Q: What does HISS+SOC give for Ba4BiAsO8 (space group Cmmm)?
A: The calculated energy band gap is 3.01 eV.

Q: What does WC give for Sc2AlN3 (space group I4/mmm) (+1% biaxial strain in the (001) plane)?
A: The calculated E_g^dir is 0.364 eV.

Q: What does TM give for ScInS2 (space group R-3m)?
A: The formation enthalpy is -1.38 eV/atom.

Task: estimate the hybrid DFT (HSE06) result for TiMnRhGe (space group F-43m).
Answer: elastic constant C44 141.7 GPa, polycrystalline Poisson's ratio ν (Hill average) 0.252, polycrystalline longitudinal sound velocity 6.771 km s⁻¹, S-wave velocity of the polycrystalline material 3.901 km s⁻¹ and θ_D from the mean sound velocity 548.1 K

Q: What does HISS give for NbTi5C6 (space group P-3m1) (uniaxially strained by +3% along [0001])?
A: The mean atomic volume is 10.3 Å^3/atom.

Q: What does DFT (PBEsol) give for K2CuF2Br2 (space group C2/m)?
A: The largest atomic spin magnetic moment is 0.606 μ_B.

Task: estimate the DFT (r2SCAN) result for Ta2TiGeSi5 (space group C2).
Answer: formation enthalpy -0.45 eV/atom

Q: What does DFT (r2SCAN) give for TaSi2C3 (space group P63mc)?
A: The mean atomic volume is 11.6 Å^3/atom.

Task: estimate the DFT-LDA result for kesterite copper cadmium germanium selenide.
Answer: formation enthalpy -0.30 eV/atom

Task: estimate the M05 result for NaMgP (space group P4/nmm).
Answer: calculated E_g^dir 3.356 eV

Task: estimate the DFT (r2SCAN) result for Cs3Rb2AgSb2 (space group R-3m).
Answer: hole effective mass (harmonic mean over directions) 1.115 m0

Task: estimate the DFT-LDA result for MoCo2 (space group Fd-3m).
Answer: density of electronic states g(E) within roughly 0.2 eV on either side of the Fermi level 1.727 states/eV per atom, spin polarisation near the Fermi level -9.50 % and largest atomic spin magnetic moment 0.322 μ_B

Q: What does PET-OMat-S (machine-learned potential) give for SnPb4SeTe4 (space group C2/m)?
A: The mean atomic volume is 33.8 Å^3/atom.

Q: What does PET-OMat-S (machine-learned potential) give for Rh3Cu6InSn2 (space group C2/m) (strained +1.5% in shear between [010] and [100])?
A: The minimum optical phonon frequency ω_min at the Γ point (imaginary modes negative) is 62.13 cm-1.

Task: estimate the DFT (PBEsol) result for Hg4ZnSe5 (space group R3m).
Answer: formation enthalpy -0.27 eV/atom

Q: What does DFT-LDA give for Sr4CdCuP2As2 (space group Pm)?
A: The density of electronic states g(E) within roughly 0.2 eV on either side of the Fermi level is 0.389 states/eV per atom.

Q: What does PET-MAD-S 1.6 (machine-learned potential) give for copper thiophosphate (space group P-43m) (in the unit cell of Cu3PSe4) (remark: without LO-TO splitting)?
A: The highest optical phonon frequency at Γ is 371 cm-1.
Experiment gives unstrained Cu3PS4 (Pmn21) a highest zone-centre phonon of 539 cm⁻¹ (298 K, A' mode, IR and Raman).

Task: estimate the hybrid DFT (HSE06) result for B19 VPt (uniaxially strained by +1.6% along [010]).
Answer: density of electronic states g(E) within roughly 0.2 eV on either side of the Fermi level 0.770 states/eV per atom, average electron speed at the Fermi level 4.027 10⁵ m/s, strain energy per atom 5.177 meV/atom and σ_uniaxial (tensile > 0) 7.367 GPa

Task: estimate the DFT (PBEsol) result for CuBOSe (space group Cc) (remark: doubtful).
Answer: ⟨ε_∞⟩ 8.744 and n_∞ (orientational average) 2.957

Task: estimate the DFT (PBEsol) result for W2GaP (space group P4mm).
Answer: minimum optical phonon frequency ω_min at the Γ point (imaginary modes negative) 134.2 cm-1

Task: estimate the DFT (r2SCAN) result for FeB-type MnB (space group Pnma) (+2% biaxial strain in the (100) plane).
Answer: net magnetic moment μ 1.04 μB/atom
Experiment gives unstrained MnB (Pnma) a saturation moment per atom of 0.96 μB (0 K).

Task: estimate the DFT (r2SCAN) result for TiTa3Si2 (space group Fmm2).
Answer: density of electronic states g(E) within roughly 0.2 eV on either side of the Fermi level 0.575 states/eV per atom and directionally averaged resistivity–mean free path product 14.18 10⁻¹⁶ Ω m²

Q: What does DFT (PBEsol) give for Cs2Hg3Hf2S8 (space group P-1)?
A: The bulk elastic modulus is 17 GPa.

Task: estimate the DFT (r2SCAN) result for RuFeO3 (space group Amm2) (remark: not the ground state; doubtful; without LO-TO splitting).
Answer: highest optical phonon frequency at Γ 663 cm-1

Task: estimate the PET-OMAD-S (machine-learned potential) result for Ni2CuAl (space group Pmmm).
Answer: bulk elastic modulus 172 GPa

Task: estimate the DFT (PBEsol) result for CsTl2NbSe4 (space group I-42m).
Answer: total (electronic + ionic) dielectric constant 14.7

Task: estimate the SOGGA result for SnSi6C (space group Pm) (under biaxial strain of -2.25% in the (100) plane, other dimensions fixed).
Answer: strain energy per atom 14.92 meV/atom and mean in-plane stress σ_∥ (positive = tensile) -6.091 GPa

Task: estimate the r²SCAN+rVV10 result for CdZn2O3 (space group P3m1).
Answer: mean atomic volume 13.0 Å^3/atom

Task: estimate the MACE-MPA-0 (machine-learned potential) result for PtAg2Cu3 (space group P-6m2).
Answer: mean atomic volume 14.8 Å^3/atom

Task: estimate the hybrid DFT (HSE06) result for calcite-type zinc carbonate (at 6 GPa).
Answer: calculated energy band gap 5.93 eV

Q: What does DFT (PBEsol) give for Si4GePt3 (space group R3)?
A: The mean atomic volume is 16.6 Å^3/atom.

Task: estimate the rev-vdW-DF2 result for PtGe2 (space group Fm-3m).
Answer: mean atomic volume 18.9 Å^3/atom
In experiments on PtGe2 (Pnnm), the volume is 17.39 Å³/atom (diffraction).